Calculated properties

1. Ti4NbN5 (R-3m, no. 166), [0001] axis strained uniaxially by +0.8%: DFT (PBEsol) calculated band gap 0.00 eV
2. ZrSn2Se6 (C2/m, no. 12), constrained to the TiSn2Se6 lattice: LAK calculated band gap 0.20 eV
3. In4S3Se3 (P2/m): vdW-DF calculated band gap 0.26 eV
4. GeZr2O6 (C2, no. 5): PBEsol0 calculated band gap 6.82 eV
5. TaNb5N6 (Cm, no. 8), -1.5% biaxial strain parallel to (001): DFT (PBE) calculated band gap 0.00 eV
6. PbGeS2 (Pmc21), -1.5% uniaxial strain along [100], other dimensions held: rev-vdW-DF2 calculated band gap 0.94 eV
7. RuGe (P63/mmc, no. 194): hybrid DFT (HSE06) calculated band gap 0.00 eV; vs expt.: RuGe (B20 cubic, P213): band gap 0.15 eV (ceramic, electrical resistivity)
8. Mg2CdZnO4 (R3m, no. 160), under an applied pressure of 1.5 GPa: revTPSS calculated band gap 1.38 eV
9. Ga3NO3 (R-3m), +1% uniaxial strain along [11-20]: HSE06@PBE calculated band gap 2.98 eV
10. In2GaAlN4 (Fmm2, no. 42): B3LYP calculated band gap 2.32 eV
11. Ge4SSeTe2 (Pm, no. 6), -0.8% biaxial strain parallel to (001): r2SCAN+rVV10 calculated band gap 0.37 eV
12. cubic SrTiO3 (Pm-3m): GW (G0W0@PBE) calculated band gap 3.40 eV; vs expt.: band gap 3.3 eV (cubic perovskite, indirect, approximate)
13. InGaSSe (P-6m2, no. 187), -2% biaxial strain parallel to (0001): HSE06@PBE calculated band gap 1.72 eV
14. cubic perovskite BaTiO3, under an applied pressure of 4 GPa: GW (G0W0@PBE) calculated band gap 3.00 eV; vs expt.: BaTiO3 (Pm-3m) at ambient pressure: band gap 3.41 eV (thermal gap from high-temperature equilibrium conductivity (above 600 C), conductivity minimum vs PO2)
15. Lu2PBi (R-3m, no. 166): PBE+D3 calculated band gap 0.00 eV
16. Zn4SSe2Te (P3m1): PBE0 calculated band gap 2.04 eV